DFT results

Compound	Space group	Method	Result	experiment
V(OH)3	No. 9	r²SCAN+U+rVV10	magnetic moment per atom 0.3 μB per atom	-
Hf3Os2Pt7	No. 123	r2SCAN	volume per atom 16 Å3/atom	-
CsYNb2O7	No. 38	r2SCAN	magnetic moment per atom 0.0 μB per atom	-
monoclinic FeNbO4	No. 13	r2SCAN	volume per atom 11 Å3/atom	volume 10.82 Å³/atom (diffraction)